DFT results

| compound | space group | system | method | remark | conduction band minimum below the vacuum level [eV] | experiment |
|---|---|---|---|---|---|---|
| antifluorite Mg2Sn | - | (111)-oriented surface, 3.9 Å thin film | LDA | - | 3.7 | - |
| InGaAsSb | R3m | (11-20)-oriented surface, 8.5 Å thin film | RPBE | - | 3.6 | - |
| ordered Mg0.5Zn0.5Se | R3m | (11-20)-oriented surface, 8.3 Å thin film | LDA | - | 4.0 | - |
| GaAl2Sb3 | P3m1 | (11-20) surface, 4.3 Å film | GGA-PBE | - | 3.5 | - |
| beta-RuP4 | - | (001)-oriented surface, 18.8 Å thin film | GGA-PBE | - | 4.6 | - |
| PtS | P4_2/mmc | (101)-oriented surface, 9.0 Å thin film | HSE06 | - | 4.9 | - |
| WSSe | R3m | sheet, 2-layer stack | PBE+D3(BJ) | doubtful | 4.5 | - |
| MgS2 | R-3m | (11-20)-oriented surface, 3.9 Å thin film | rVV10 | - | 4.0 | - |
| Sr3P4 | Fdd2 | (010)-oriented surface, 8.6 Å thin film | r²SCAN | - | 2.0 | - |
| orthorhombic ZnGeN2 | - | (100)-oriented surface, 10.8 Å thin film | GGA-PBEsol | - | 4.5 | - |
| Sn4Se5S3 | Cm | sheet, 1 layer | LDA | doubtful | 5.6 | - |
| hexagonal GaP | - | (11-20)-oriented surface, 7.8 Å thin film | GGA-PBE | - | 3.8 | GaP (F-43m): electron affinity 3.8 eV |
| HfO2 | Pca21 | (100) surface, 7.8 Å film | r²SCAN | - | 2.8 | HfO2 (phase not stated): electron affinity 2.7 eV |
| KSnAs | P63mc | (10-10) surface, 3.6 Å film | r²SCAN | - | 3.7 | - |
| ScAlO3 | R3c | (11-20)-oriented surface, 10.2 Å thin film | LDA | - | 3.2 | - |
| SnGeSSe3 | Pm | sheet, 1 layer | r²SCAN+D3(BJ) | doubtful | 5.5 | - |
| ZnSnCTe | R3m | (11-20)-oriented surface, 7.6 Å thin film | revPBE | - | 4.2 | - |
| YCoO3 | R-3c | (11-20)-oriented surface, 5.3 Å thin film | GGA-PBEsol | - | 4.9 | - |
| GeSiO4 | P2/c | (001) surface, 7.0 Å film | RPBE | - | 4.3 | - |
| CsNbF6 | R-3 | (11-20)-oriented surface, 12.0 Å thin film | HSE06@PBE | - | 3.1 | - |
| Sc2F3Br3 | - | point defect Te_Br in a sheet, 1/12 substitution | r²SCAN+rVV10 | doubtful | 4.4 | - |
| Si2CGe | Cm | (010) surface, 6.8 Å film | LDA | - | 4.9 | - |
| alpha-CsCl | Pm-3m | (110) surface, 8.4 Å film | HSE06 | - | 1.0 | - |
| orthorhombic LaScO3 | Pnma | (100) surface, 11.5 Å film | GGA-PBE | - | 1.7 | - |